Crystal	Symmetry	lab value	Method	Result
Hf5TiC6	C2/m	-	DFT (r2SCAN)	formation energy from the elements -1.04 eV/atom
galenobismutite (PbBi2S4)	-	volume = 25.03 Å³/atom (diffraction)	HSEsol	atomic volume 24.4 Å³/atom
PbHgSe	Cmme	-	DFT-LDA	computed bandgap energy 0.00 eV
AgNiF6	P-1	-	DFT (r2SCAN)	magnetic moment per atom 0.12 μ_B/atom
wulfenite (PbMoO4)	-	formation enthalpy = -1051.9 kJ/mol (wulfenite, 298.15 K)	DFT (r2SCAN)	formation energy from the elements -1.97 eV/atom
matlockite-type BiOBr	-	-	rev-vdW-DF2	magnetic moment per atom 0.00 μ_B/atom
SnSb4Se5S2	P-3m1	-	r²SCAN+rVV10	magnetic moment per atom 0.00 μ_B/atom
BaMg4Si3	P4/mmm	-	DFT (r2SCAN)	bulk elastic modulus 55 GPa